First-principles data

We ran PBE+D3(BJ) on CsPbClBr<sub>2</sub> (#123) (remark: without LO-TO splitting) and found that its highest-frequency Γ mode without LO–TO splitting is 159 cm⁻¹.
Measurements on unstrained Al2O3 (sapphire, R-3c) find a band gap of 8.86 eV (perpendicular orientation). We ran HSE06@PBE on alpha-aluminum oxide (biaxially strained by -3.6% in the (0001) plane) and found that its calculated smallest direct gap is 8.352 eV.
We ran HSE06@PBE on MgTeO (#146) and found that its calculated energy gap is 0.81 eV.
Experimentally, unstrained ZrO2 (P21/c) has a volume of 11.72 Å³/atom (diffraction). We ran rigid-ion Morse (force field) on anatase-type zirconium dioxide (#141) (biaxially strained by -1.5% in the (001) plane) and found that its average volume per atom is 14.1 A^3/atom.
We ran PBE+U on EuCa<sub>9</sub>Mg<sub>5</sub>As<sub>10</sub> (#8) and found that its average volume per atom is 25.4 A^3/atom.
When GaAl<sub>2</sub>P<sub>2</sub>N (#44) is calculated with DFT-r2SCAN, the average volume per atom is 16.8 A^3/atom.
We ran MACE-MPA-0 (machine-learned potential) on MgSnCSe (#160) (-2.4% [11-20] uniaxial strain) (remark: without LO-TO splitting) and found that its highest-frequency Γ mode without LO–TO splitting is 584 cm⁻¹.
When In<sub>2</sub>Ga<sub>2</sub>SeTe<sub>3</sub> (#25) is calculated with DFT-PBEsol, the maximum distance from Ga to its first-shell neighbors is 2.996 Å.
In the lab, Pb2ScNbO6 (alloy, Pm-3m) shows a band gap of 3.2 eV (optical absorption edge). When lead scandium niobate (#25) is calculated with r2SCAN+rVV10, the calculated smallest direct gap is 2.748 eV.
When ordered Ge<sub>0.5</sub>Si<sub>0.5</sub>O<sub>2</sub> (#65) (biaxially strained by -1% in the (001) plane) is calculated with HSE03, the calculated smallest direct gap is 4.831 eV.
When a sheet of ScSbSeTe2 (+1% uniaxial strain along a shortest lattice vector) is calculated with DFT-PBE, the strain energy is 0.514 meV per atom and the uniaxial stress as force per unit width (positive for tension) is 0.587 N/m.
We ran rSCAN on MgZn<sub>2</sub>Se<sub>3</sub> (#156) and found that its m<sub>h</sub>* (harmonic average over directions) is 0.350 m0.